HfTiMoCu (Imm2, orthorhombic)
functional: PET-MAD-S 1.6 (machine-learned potential)
volume per atom: 16.1 Å³ per atom

In2Ga3NAs4 (R3m, rhombohedral)
functional: HSE06
volume per atom: 22.4 Å³ per atom

K2AgSbO4 (I-4, tetragonal), (001)-plane biaxial strain: +2%
functional: LDA
strain energy per atom: 4.098 meV per atom
half-trace of the in-plane stress tensor (compression negative): 1.924 GPa

ordered Hf0.5Zr0.5Mn2 (F-43m, cubic), ε_[110] = +1%, uniaxial
functional: PBEsol+SOC
electronic density of states near the Fermi level (within about 0.2 eV): 1.083 states/eV per atom
max. atomic spin moment ms: 0.876 μ_B
largest absolute orbital contribution to an atom's magnetic moment: 0.011 μ_B

Cu2MnSiSe4 (I-42m, tetragonal), (001)-plane biaxial strain: +0.8%
functional: HSE06
remark: without LO-TO splitting
ω_max(Γ): 414 cm⁻¹

ordered Zn0.4Hg0.6Te (I-4m2, tetragonal)
functional: r2SCAN
remark: doubtful: the gap is so narrow that the bands may be inverted
hole effective mass mh* harmonically averaged over directions: 0.060 mₑ

MoPt3Al2 (P4/mmm)
functional: HSE06
formation enthalpy: -0.82 eV atom⁻¹

HfRu2Al (R-3m, rhombohedral)
functional: PBEsol+DMFT
computed band gap: 0.00 eV

Nb3VW2 (P3m1, trigonal)
functional: AM05
remark: doubtful: it includes the strain energy of another functional's geometry
ΔE_mix vs. P-3m1 V2W and P-3m1 Nb2W: 26.68 meV per atom

Fe6ZnGe (P4/mmm, tetragonal), (001)-plane biaxial strain: -0.8%
functional: AM05
net magnetic moment μ: 1.76 μ_B/atom

Mn2CoGe (F-43m), +1.5% uniaxial strain along [001]
functional: CHGNet 0.3.0 (machine-learned potential)
remark: without LO-TO splitting
ω_max(Γ): 158 cm⁻¹

NiAs-type VP (P6_3/mmc, hexagonal), atoms initially in the NiAs-type arrangement
functional: r2SCAN
remark: doubtful
average band velocity magnitude at EF: 2.414 10⁵ m/s
ħω_p (directional average): 3.189 eV
Drude ħω_p (c-axis component): 3.568 eV

Ca2SbBr (P4/mmm, tetragonal)
functional: AM05
formation enthalpy: -1.44 eV atom⁻¹

NbRh2Pt (P4/mmm, tetragonal)
functional: HSE06
remark: doubtful: it includes the strain energy of another functional's geometry
formation enthalpy: -0.76 eV atom⁻¹

AgMg2AlO4 (I-42m)
functional: PET-OMat-S (machine-learned potential)
compression modulus: 113 GPa

La3ScO6 (R-3)
functional: HSE06
density: 5.643 g/cc
avg. NN distance rNN: 2.219 Å
a: 9.971 Å
lattice parameter c: 11.44 Å
average nearest-neighbor distance around La (CN = 6): 2.430 Å

Y3NiAl3Ge2 (P-62m, hexagonal)
functional: r2SCAN
volume per atom: 19.3 Å³ per atom
lab value: volume = 19.31 Å³/atom (diffraction)

c-BP, ε_[001] = -1.2%, uniaxial
functional: r²SCANh
computed band gap: 1.72 eV
lab value: unstrained BP (zinc blende, F-43m): band gap = 2.0 eV

ordered Ba0.25Sr0.25Ca0.5I2 (Immm, orthorhombic)
functional: r2SCAN
density: 3.825 g/cc
avg. NN distance rNN: 3.187 Å
a: 9.721 Å
lattice parameter b: 10.86 Å
lattice parameter c: 10.86 Å
average nearest-neighbor distance around Sr (CN = 6): 3.295 Å

Hf2N2S (Immm, orthorhombic)
functional: PBEsol
lowest q = 0 optical phonon frequency ν_opt (minus sign if imaginary): 93.79 cm⁻¹
direction-averaged lattice contribution to the thermal conductivity at room temperature: 15.32 W/mK
directionally averaged lattice thermal conductivity at room temperature without isotope scattering: 15.48 W/mK

BaCa2Si6 (R-3, rhombohedral)
functional: PET-OMAD-S (machine-learned potential)
vt (polycrystal): 3.244 km s⁻¹
ΘD (elastic): 382.0 K

GaO (Immm, orthorhombic), under 8 GPa
functional: r2SCAN
largest O–ligand distance in the first coordination shell: 2.054 Å
ΔV/V0: -6.587 %

ordered LaSn0.25Ge0.75 (Cm, monoclinic), -3% equibiaxial strain in (010), other strain components zero
functional: PBEsol
remark: without LO-TO splitting
ω_max(Γ): 191 cm⁻¹

ZrSn2Te6 (C2/m, monoclinic)
functional: BEEF-vdW
remark: doubtful: it relaxed to a cell whose proportions differ from the given one's by over 8%
volume per atom: 34.3 Å³ per atom